Within PET-MAD-S 1.6 (machine-learned potential), trigonal CaMg2AsP in P-3m1 ((2+2) SL) is found to have a volume of 22.4 Å³/atom.
tetragonal Ba2MgO2I2 in I4/mmm was studied in SevenNet-0 (machine-learned potential), where its volume equals 28.3 Å³/atom.
Within SevenNet-l3i5 (machine-learned potential), HfCuGeSi in P4/nmm is found to have a volume of 15.9 Å³/atom.
Within optB88-vdW, RbBr2 in I4/mmm is found to have a volume of 38.9 Å³/atom.
Within optB88-vdW, fergusonite lutetium tantalate in C2/c is found to have a volume of 12.1 Å³/atom. In experiments on LuTaO4 (P2/c), the volume is 11.92 Å³/atom (diffraction).
Within r2SCAN+D4, tetragonal Ag5Cu3 in P4/mmm (+1.5% strain applied along the [110] axis) is found to have a volume of 15.0 Å³/atom.
chalcopyrite beryllium silicon nitride (+0.75% biaxial strain parallel to (100)) was studied in DFT (PBEsol), where its volume equals 8.4 Å³/atom. Experiment gives unstrained BeSiN2 (Pna21) a volume of 8.36 Å³/atom (diffraction).
Within PET-OMAD-S (machine-learned potential), monoclinic Y2GaSi2 in C2/m is found to have a volume of 19.8 Å³/atom.
Within rev-vdW-DF2, rhombohedral Ta2MoN3 in R32 is found to have a volume of 10.5 Å³/atom.
Within DFT (r2SCAN), orthorhombic Ga4AlN3As2 in Imm2 is found to have a volume of 14.9 Å³/atom.
Within SevenNet-l3i5 (machine-learned potential), full-Heusler Co2FeAl is found to have a volume of 11.6 Å³/atom.
monoclinic GeSiC in Cm was studied in MACE-MPA-0 (machine-learned potential) (remark: doubtful: it relaxed to a cell whose proportions differ from the given one's by over 8%), where its volume equals 14.3 Å³/atom.
1T-hafnium ditelluride (external pressure of 0.5 GPa) was studied in r2SCAN+D3(BJ), where its volume equals 30.2 Å³/atom.
Within DFT (PBEsol), Sn2Ge4SiC in Fmm2 (+0.8% uniaxial strain along [001]) is found to have a volume of 21.8 Å³/atom.
rhombohedral LaRhNiZn in R3m was studied in HSE03, where its volume equals 19.0 Å³/atom.
Within r2SCAN+SOC, tetragonal ScPd2Cu in I4/mmm is found to have a volume of 15.2 Å³/atom.
hexagonal-diamond germanium (+1% strain applied along the [1-100] axis) was studied in rSCAN, where its volume equals 23.0 Å³/atom. Experiment gives unstrained Ge (Fd-3m) a volume of 22.63 Å³/atom (diffraction).
monoclinic PdAg in C2/m was studied in r2SCAN+D3(BJ), where its volume equals 15.7 Å³/atom.
Within LDA+U, rhombohedral strontium hexafluoroplumbate in R-3m is found to have a volume of 13.6 Å³/atom. Experiment gives SrPbF6 (P42/mmc) a volume of 15.20 Å³/atom (diffraction).
Within hybrid DFT (HSE06), trigonal In6NP4As in P3m1 (external pressure of 2 GPa) is found to have a volume of 23.7 Å³/atom.
Sc3NiCu2 in Cmmm (at 8 GPa) was studied in CHGNet 0.3.0 (machine-learned potential), where its volume equals 15.5 Å³/atom.
Within WC, rhombohedral Li3NbSe3Te in R3m is found to have a volume of 31.7 Å³/atom.
Within optPBE-vdW, tetragonal VRh2Sn in I4/mmm is found to have a volume of 15.5 Å³/atom. In the lab, VRh2Sn (I4/mmm) shows a volume of 15.04 Å³/atom (diffraction).
α-mercury sulfide (-1.5% biaxial strain parallel to (10-10)) was studied in rev-vdW-DF2, where its volume equals 24.2 Å³/atom. Experiment gives unstrained HgS (P3221) a volume of 23.55 Å³/atom (diffraction).